First-principles data

Formula; Space group; Method; Atomic volume [Å³ per atom]; measured
SnSi9; I-4; SevenNet-0 (machine-learned potential); 21.5; -
body-centered cubic nickel; -; r2SCAN meta-GGA; 10.6; Ni (Fm-3m): volume = 10.94 Å³/atom (293 K, diffraction)
orthorhombic KYHf₂O₆; Amm2; DFT (PBEsol); 13.6; -
orthorhombic TiNbAl₆; Cmmm; DFT (PBEsol); 15.7; -